CGeSnTa (P3m1, no. 156) / rev-vdW-DF2 / mean atomic volume: 19 Å^3/atom
K4SnTe4 (P-43m) / DFT-PBEsol (remark: doubtful) / average high-frequency dielectric constant: 5.073 / directionally averaged long-wavelength refractive index: 2.252
alpha-bismuth triborate, +2.25% biaxial strain in the (100) plane / PET-MAD-S 1.6 (machine-learned potential) (remark: doubtful: it relaxed to a cell whose proportions differ from the given one's by over 8%) / mean atomic volume: 12 Å^3/atom; vs measured: unstrained BiB3O6 (C2): volume 11.13 Å³/atom (diffraction)
MnMoO3F2 (Cmcm) / DFT-r2SCAN / magnetic moment: 0.0 μ_B/atom
GeLi₂MoS₆ (R3̄, no. 148) / DFT (LDA) (remark: doubtful: it includes the strain energy of another functional's geometry) / E_form: -0.6 eV/atom
ordered Ge₀.₂₅Si₀.₇₅ (Pmn2₁, no. 31), +1.5% biaxial strain in the (001) plane, other dimensions held / Tersoff (force field) / strain energy: 5.819 meV per atom / average in-plane stress (σ_xx + σ_yy)/2 (tensile > 0): 2.928 GPa
SnSi5C6 (C2) / DFT-PBEsol / theoretical direct gap E_g,dir: 1.435 eV
GeSi2N4 (I-42d) / SevenNet-0 (machine-learned potential) / mean atomic volume: 10 Å^3/atom
LuVMo2 (P2/m) / DFT-PBEsol / E_form: 0.3 eV/atom
Br₆CeCs₃ (Fm3̄m, no. 225), at 1.5 GPa / MACE-MPA-0 (machine-learned potential) / mean atomic volume: 45 Å^3/atom
CdInSeTe (P4/mmm, no. 123), +4.5% uniaxial strain along [110] / CHGNet 0.3.0 (machine-learned potential) / strain energy: -2.474 meV per atom / uniaxial stress σ (positive in tension): -0.264 GPa
ordered PtGe₀.₅Si₀.₅ (Pmn2₁, no. 31), -0.5% biaxial strain in the (010) plane / DFT-PBE / longest Ge–X distance (X = first-shell neighbor): 2.996 Å / (010) out-of-plane strain: 0.588 %
hafnium diselenide (P2₁/c, no. 14) / DFT-r2SCAN / mean atomic volume: 23 Å^3/atom
ScTaB4 (Pmmm) / revPBE / density of electronic states g(E) within roughly 0.2 eV on either side of the Fermi level: 0.115 states/eV per atom
NiPt₂Zn (C2/m, no. 12) / DFT (LDA) / density of electronic states g(E) within roughly 0.2 eV on either side of the Fermi level: 0.901 states/eV per atom / average band velocity magnitude at E_F: 3.502 10⁵ m/s / Voigt–Reuss–Hill shear modulus: 91.09 GPa / modulus of elasticity (Hill average): 244.4 GPa / Poisson's ratio (Hill): 0.342 / polycrystalline longitudinal sound velocity: 4.833 km s⁻¹
copper(II) selenide (P4/nmm, no. 129) / DFT (LDA) (remark: doubtful: it includes the strain energy of another functional's geometry) / E_form: -0.1 eV/atom; vs measured: CuSe (α, P63/mmc): formation enthalpy -39.5 kJ/mol (298.15 K, direct synthesis calorimetry)